- ordered AlP0.8As0.2 (space group I-4), -2% biaxial strain in the (001) plane: r²SCAN volume 20.6 Å³/atom
- PdS2 (space group Pbca), +1.6% biaxial strain in the (010) plane, other dimensions held: PBE+D3(BJ) theoretical band gap 0.00 eV [experiment: unstrained PdS2 (Pbca): band gap 0.7 eV]
- BaSrZr2O6 (space group Amm2), started as Cm: r²SCAN (remark: doubtful: it includes the strain energy of another functional's geometry) energy relative to the Amm2 structure -0.20 meV/atom
- CuAu-type In0.5Ga0.5As: GGA-PBE density 5.213 g/cm³, mean distance to the nearest neighbour 2.554 Å, lattice constant a 4.213 Å, lattice constant c 6.000 Å, mean distance from the As site to its 4 nearest neighbours 2.588 Å